DFT results

Al₂O₃ in P2₁/c by SevenNet-0 (machine-learned potential) -> formation energy from the elements -2.97 eV atom⁻¹; vs measured: Al2O3 (α, R-3c): formation enthalpy -399 kcal/mol (298 K)
Hf₃GeO₈ in P2 by DFT (r2SCAN) -> volume 11.3 Å^3/atom
Ti₄Co₇Ge₆ in Im-3m, As incorporated on the Co sublattice (AsCo) (6-fold site), 1-in-14 replacement by DFT-PBEsol -> cell parameter a 7.658 angstrom, average bond length at the dopant site (6 nearest neighbors) 2.517 angstrom, relative variation of the volume per atom 3.960 %
Mn2As2O7 in C2/m by hybrid DFT (HSE06) (remark: not the ground state) -> cell parameter a 6.760 angstrom, b-axis length 8.798 angstrom, cell length c 4.833 angstrom, calculated density 4.407 g/cm^3, mean nearest-neighbour distance 1.759 angstrom, cell angle beta (conventional cell) 102.9 degrees; vs measured: a = 6.744, b = 8.755, c = 4.803 Å (295 K, powder diffraction, on the paper's own axes)
Ba₂In₆Sn in P-3m1, (11-20)-oriented surface, slab thickness = 13.5 Å by r2SCAN+SOC -> work function Φ 3.71 eV
Y2Sc2CSb2 in I4/mmm by r2SCAN+rVV10+SOC -> volume 22.4 Å^3/atom
Sc₃PdO in Cmcm, (110)-oriented surface, slab thickness = 12.7 Å by optPBE-vdW -> density of states N(E) averaged over approximately EF ± 0.2 eV 0.886 states/eV per atom
Sn₅Ge₇ in P2, In incorporated on the Ge sublattice (InGe) (site 4 of 4), 1-in-14 replacement by DFT (r2SCAN) -> substitution energy 0.25 eV
SrCaHgP₂ in Cmc2₁, (100)-oriented surface, slab thickness = 8.5 Å by sX-LDA -> theoretical Eg 0.92 eV
La₂RhPtZn₄ in Amm2, neutral Pt vacancy defect (VPt), 32 atoms per supercell by hybrid DFT (HSE06) -> density of states N(E) averaged over approximately EF ± 0.4 eV 0.392 states/eV per atom
Cr3Si-type V₃Ni, Mn incorporated on the Ni sublattice (Mn_Ni), 1-in-8 replacement by DFT (r2SCAN) -> density of states N(E) averaged over approximately EF ± 0.4 eV 1.151 states/eV per atom
RbK₂BiI₆ in R3, Cs incorporated on the K sublattice (CsK) (site 1 of 2), 1-in-8 replacement by DD-RSH-CAM -> theoretical largest gap near EF 4.867 eV, theoretical energy gap between occupied and unoccupied states 4.867 eV
Pd3Sn in I4/mmm, (100) surface, 6.1 Å film by DFT (r2SCAN) -> work function Φ 4.63 eV
Sc4TiIr5 in P4/mmm, (110) surface, 8.7 Å film by DFT (r2SCAN) -> work function Φ 4.24 eV
Ni₃Cu₅ in Cmmm by DFT (r2SCAN) -> bulk modulus B0 187 GPa
WAl₃ in Pmm2, neutral Al vacancy defect (VAl) (site 3 of 3), 32 atoms per supercell by hybrid DFT (HSE06) -> density of states N(E) averaged over approximately EF ± 0.4 eV 0.267 states/eV per atom
La₂Ni₃Ge in P-6m2 by r2SCAN+rVV10 -> volume 19.8 Å^3/atom
PdAuSnSb, (11-20) film, around 8 Å in thickness by optB88-vdW -> density of states N(E) averaged over approximately EF ± 0.2 eV 0.457 states/eV per atom
CaScSe2 in R-3m, (10-10) surface, 6.8 Å film by r2SCAN+SOC -> work function Φ 3.66 eV
Sr₂ZnNSb in P2₁/m, neutral Sb antisite on the Zn site (SbZn), 30-atom cell, chemical potentials of the pure elements by DFT-PBEsol -> defect formation enthalpy ΔHf 1.54 eV
Ni₇SiAl₈ in I4/mmm, near configuration by DFT (r2SCAN) -> shortest Si–Si distance 3.141 angstrom
Mg₂Au₃Cu in Cmmm, (010)-oriented surface, slab thickness = 13.4 Å by DFT-PBEsol -> specific surface energy 1.07 J/m^2
CuHg₂GaS₄ in I-4, In incorporated on the Hg sublattice (InHg) (site 1 of 2), 1-in-8 replacement by DFT (r2SCAN) -> substitution energy -0.27 eV
MnFe3Ni in I4mm by PET-OMat-S (machine-learned potential) -> volume 11.4 Å^3/atom